Simulation summary

According to PBE+D4, Au2Br3 (R-3c) has a DOS near E_F (about ±0.2 eV) of 0.826 states/eV per atom.

According to DFT (PBEsol), C1 Ge1 Pb1 Sn1 (#156) has a mass per unit volume of 7.755 g/cm³, an average nearest-neighbor distance of 2.355 Å, a cell length a of 3.459 Å, a c of 8.481 Å and a d_avg (Pb site to first-shell neighbours) of 2.372 Å.

According to DFT (PBEsol), Cl3 H1 Rb4 (#123) (under biaxial strain of -0.5% in the (100) plane) has a c of 12.76 Å, a mass per unit volume of 2.805 g/cm³, an average nearest-neighbor distance of 3.140 Å, a shortest H nearest-neighbour distance of 3.064 Å, a first-shell H bond distance (max.) of 3.228 Å and a strain component in the direction normal to (100) of 0.400 %.

According to r2SCAN meta-GGA, Fe1 Mg1 O2 (#123) has a magnetization M of 0.85 μB per atom.

According to MACE-MPA-0 (machine-learned potential), Ge2Si (I-4m2) (+2% biaxial strain in the (001) plane) (remark: without LO-TO splitting) has a highest Γ-point phonon frequency of 324 1/cm.

At the PBE+D3(BJ) level, S3 W1 (#191) shows an atomic volume of 27.4 A^3/atom.

According to DFT-LDA, half-Heusler YPtBi (under uniaxial strain of +1.6% in the [001] direction) has an E_strained − E_unstrained of 2.321 meV per atom and an applied uniaxial stress (σ > 0 for tension) of 1.926 GPa.

According to DFT (PBEsol), B2 NiAl (remark: without LO-TO splitting) has a highest Γ-point phonon frequency of 303 1/cm.

According to PBE0@PBE, a two-dimensional (2D) nanosheet of Mo1 S1 Se1 has a calculated smallest valence-to-conduction band gap at the same k-point of 2.783 eV.

According to DFT-LDA, Al1 Li3 Sr1 Te4 (#215) (under biaxial strain of +1% in the (001) plane) has an atomic volume of 30.2 A^3/atom.

At the DFT (PBE) level, Bi1 Nb1 O6 Pb2 (#123) shows a DOS near E_F (about ±0.2 eV) of 0.184 states/eV per atom.

At the rev-vdW-DF2 level, Ge4SSe3 (Pm) (at 6 GPa) shows a calculated E_g of 0.17 eV. When GeS0.25Se0.75 (alloy, Pnma) is measured, the band gap is 1.27 eV (nanostructure, diffuse reflectance).

At the DFT-LDA level, ordered CoBr1.5I0.5 (#187) shows a formation energy from the elements of -0.22 eV/atom.

According to DFT-LDA, Li1 Rh1 (#187) (under biaxial strain of -1% in the (0001) plane) has an atomic volume of 12.4 A^3/atom.

At the LAK level, Ca1 Fe1 O6 Pb1 Ta1 (#216) (at 9 GPa) shows a magnetization M of 0.23 μB per atom.

At the DFT (PBEsol) level, rock salt NbC (#225) (under biaxial strain of +0.8% in the (001) plane) (remark: without LO-TO splitting) shows a highest Γ-point phonon frequency of 552 1/cm. Experiment gives unstrained NbC (Fm-3m) a zone-centre TO phonon of 17 THz (zone-centre optical mode, TO and LO not distinguished).

According to DFT (PBE), Al2 C1 Te1 (#160) (remark: without LO-TO splitting) has a highest Γ-point phonon frequency of 673 1/cm.

At the GLLB-SC level, h-BN (at 3 GPa) (remark: doubtful) shows an orientationally averaged effective hole mass (harmonic average) of 1.173 mₑ.

At the DFT (PBEsol) level, La2Co3 (Cmce) (+2.4% uniaxial strain along [001]) shows a magnetization M of 0.36 μB per atom.

At the r2SCAN+rVV10 level, O3-NaTiO2 (#166) (at the lattice parameters of CuTiO2) shows a DOS near E_F (about ±0.2 eV) of 0.666 states/eV per atom and a mean magnitude of the group velocity on the Fermi surface of 2.283 10⁵ m/s.

According to DFT (PBE), ordered In0.5Al0.5N (#166) has a min. optical phonon freq. at Γ (imag. as negative) of 176.5 1/cm and an average ε_∞ of 7.576.

According to DFT-LDA, Ag3Cu3Sn2 (Pmm2) (+0.75% biaxial strain in the (100) plane) (remark: doubtful) has an E_strained − E_unstrained of 0.558 meV per atom.

According to SevenNet-l3i5 (machine-learned potential), Hg2Zn4Se3Te3 (P3m1) (+2.25% shear strain between [11-20] and [0001]) has a min. optical phonon freq. at Γ (imag. as negative) of 17.99 1/cm.

At the DFT (PBEsol) level, ordered FeS0.5Se0.5 (#187) shows a formation energy from the elements of -0.26 eV/atom.

According to PET-MAD-S 1.6 (machine-learned potential), Al2 Ga5 N7 (#166) has a Hill-averaged shear modulus G_H of 162.2 GPa, an E_Hill of 401.4 GPa, a c11 of 525.8 GPa, a c12 of 145.3 GPa, a c13 of 91.90 GPa and a c33 of 578.0 GPa.

According to r2SCAN meta-GGA, Al1 Li1 O6 Ti2 (#25) (at 6 GPa) (remark: doubtful) has an electron effective mass m* of 4.09 mₑ.

According to DFT (PBE), CdHgSSe (P3m1) (remark: doubtful) has a Hill-averaged shear modulus G_H of 14.17 GPa, an E_Hill of 38.61 GPa, a c11 of 66.70 GPa, a c12 of 40.85 GPa, a c13 of 32.23 GPa and a c33 of 78.27 GPa.

At the DFT (PBE) level, ordered Ga0.8In0.2As (#160) shows a mass per unit volume of 5.117 g/cm³, an average nearest-neighbor distance of 2.503 Å, a cell length a of 4.128 Å, a c of 50.67 Å and a mean In-site bond distance (CN = 4) of 2.617 Å.

At the r2SCAN meta-GGA level, tetragonal Cu2S (under uniaxial strain of +0.5% in the [110] direction) shows a min. optical phonon freq. at Γ (imag. as negative) of 51.67 1/cm.

At the r2SCAN meta-GGA level, Cu2 Na2 O6 Te1 (#12) shows a calculated smallest valence-to-conduction band gap at the same k-point of 1.749 eV.

At the r2SCAN meta-GGA level, ordered Ge0.75Si0.25O2 (#3) shows an electron effective mass m* of 0.29 mₑ.

At the DFT (PBEsol) level, Ge1 O8 Pb2 Si1 (#35) (at the lattice parameters of Sn2GeSiO8) (remark: without LO-TO splitting) shows a highest Γ-point phonon frequency of 845 1/cm.